Computed values

At the LDA level, a two-dimensional (2D) nanosheet of LiBiCl₄ (No. 12) (1-layer-thick film) shows an energy of formation of -1.5 eV per atom.
According to MACE-MPA-0 (machine-learned potential), AuAl (No. 62) has an energy of formation of -0.4 eV per atom. When AuAl (phase not stated) is measured, the formation enthalpy is -77.4 kJ/mol, or -0.401 eV/atom (assumed ordered).
At the MACE-MPA-0 (machine-learned potential) level, ordered AgInTe₀.₅Se₁.₅ (No. 42) shows an energy of formation of -0.4 eV per atom.
At the SevenNet-l3i5+D3(BJ) (machine-learned potential) level, Sn2GeSiO8 (P-1) shows an energy of formation of -1.9 eV per atom.
At the PBEsol level, ordered YIn₀.₅Ga₁.₅N₃ (No. 157) shows an energy of formation of -0.7 eV per atom.
According to PBEsol, YAuMg (P-62m) has an energy of formation of -0.4 eV per atom.
At the optB88-vdW level, IrCu2Al3 (Cmmm) (remark: doubtful: it includes the strain energy of another functional's geometry) shows an energy of formation of -0.4 eV per atom.
At the PBE+D3 level, CsSrCl3 (Cmcm) (remark: doubtful: it includes the strain energy of another functional's geometry) shows an energy of formation of -2.6 eV per atom.
At the r2SCAN level, La₃ThZn₂ (No. 42) shows an energy of formation of -0.2 eV per atom.
At the r2SCAN+rVV10 level, BaZrAl₄Ge₄ (No. 10) (remark: doubtful: it includes the strain energy of another functional's geometry) shows an energy of formation of -0.3 eV per atom.
At the revPBE level, Ga₃Al₄P₂As₅ (No. 8) (remark: doubtful: it includes the strain energy of another functional's geometry) shows an energy of formation of -0.4 eV per atom.
At the PBE+D3(BJ) level, MoSSe (Cm) shows an energy of formation of -0.9 eV per atom.
At the PBE level, A15 V₃As (No. 223) (remark: doubtful: it includes the strain energy of another functional's geometry) shows an energy of formation of -0.4 eV per atom.
At the PBEsol level, ordered Hg₀.₇₅Zn₀.₂₅Se₀.₅S₀.₅ (No. 6) shows an energy of formation of -0.3 eV per atom.
According to r2SCAN, Ca2MgWO6 (P21/c) has an energy of formation of -3.0 eV per atom.
According to LDA, ordered InAs₀.₇₅Sb₀.₂₅ (No. 215) has an energy of formation of -0.2 eV per atom.
According to BLYP, Pb₄SnS₂Te₃ (No. 166) (remark: doubtful: it includes the strain energy of another functional's geometry) has an energy of formation of -0.4 eV per atom.
According to MACE-MPA-0 (machine-learned potential), 2H-tantalum disulfide (remark: doubtful: it includes the strain energy of another functional's geometry) has an energy of formation of -1.0 eV per atom. In the lab, it shows a formation enthalpy of -354 kJ/mol (powder, Kubaschewski's thermochemical tables).
According to SCAN, Li₂PdH₄ (No. 139) (remark: doubtful: it includes the strain energy of another functional's geometry) has an energy of formation of -0.4 eV per atom.
According to LDA, ordered SnS₁.₅Se₀.₅ (No. 6) (remark: doubtful: it includes the strain energy of another functional's geometry) has an energy of formation of -0.4 eV per atom.
At the PET-OMAD-S (machine-learned potential) level, Zn3CdP8 (C222) shows an energy of formation of -0.1 eV per atom.
At the PBE level, Ti2GaAl (Pmmm) shows an energy of formation of -0.4 eV per atom.
At the rev-vdW-DF2 level, a sheet of Cr3AlO4Cl4 (Amm2) (1 layer) shows an energy of formation of -1.9 eV per atom.
According to PBE, HfZrN2 (Pmmn) (remark: doubtful: it includes the strain energy of another functional's geometry) has an energy of formation of -1.8 eV per atom.
According to MACE-MPA-0 (machine-learned potential), Co₂NiSi₆ (No. 71) has an energy of formation of -0.5 eV per atom.
According to LDA, rhombohedral LaCuO₃ (remark: doubtful: it includes the strain energy of another functional's geometry) has an energy of formation of -2.3 eV per atom.
At the PET-OMat-S (machine-learned potential) level, Ca₂Cu (No. 62) shows an energy of formation of -0.1 eV per atom.
At the LDA level, WPI (No. 186) (remark: doubtful: it includes the strain energy of another functional's geometry) shows an energy of formation of -0.1 eV per atom.
According to PBEsol, Hf₂Ta₂NbCN₄ (No. 8) has an energy of formation of -1.4 eV per atom.
At the PBE level, Mo₂Ga₅ (No. 127) shows an energy of formation of -0.1 eV per atom.
According to PBEsol, Pt₂AuAg (No. 12) has an energy of formation of 0.0 eV per atom.
According to PBEsol, ordered In₀.₅Ga₀.₅N (No. 26) has an energy of formation of -0.3 eV per atom.